Compound, Symmetry, Case, Method, Remark, Result, measured
Zr4Ru7As6, Im-3m, -, DFT (r2SCAN), -, real permittivity ε′ at 633 nm 15; imaginary part of the relative permittivity at 633 nm 18, -
FrAs4O6I, P6/mmm, -, r²SCAN with spin–orbit coupling, -, VB spin splitting 0.00 meV; valence-band linear Rashba/Dresselhaus spin-splitting coefficient 0.00 eV Å; conduction-band spin splitting Δ_c 0.00 meV; conduction-band spin-splitting constant α 0.00 eV Å, -
Ba4RhSbO8, Cmmm, Sb-121 Mossbauer data, DFT (r2SCAN), -, Sb Mössbauer shift δ (w.r.t. InSb) 8.14 mm/s; e²qQ for Sb 4.69 mm/s; zz component of the Sb electric-field-gradient tensor in its principal axis system -10.7 ×10²¹ V/m²; η_Q(Sb) 0.02, -
Ca2Bi, I4/mmm, -, r²SCAN+rVV10, -, bulk modulus 36 GPa, -
Eu2RhPdGa4, Amm2, -, DFT (r2SCAN), -, density of states at the Fermi level 0.76 per eV per atom, -
BaPtSb, I41md, -, r²SCAN+rVV10, "metallic, and in good metals electrons carry most of the heat", ratio of bulk to shear moduli (K/G) 2.43; longitudinal acoustic velocity 3.55 km/s; shear sound velocity 1.83 km/s; average acoustic velocity 2.05 km/s; Θ_D 199 K; minimum phonon thermal conductivity 0.43 W/(m·K), "BaPtSb (P-6m2): Debye temperature = 186 K (single crystal, calorimetric, low-temperature specific heat)"
Nb5Mn3, P4/mmm, -, DFT (r2SCAN), -, E_f 0.06 eV per atom, -
CuCoGaO4, Imma, -, r²SCAN+U, -, E_f -1.43 eV per atom, -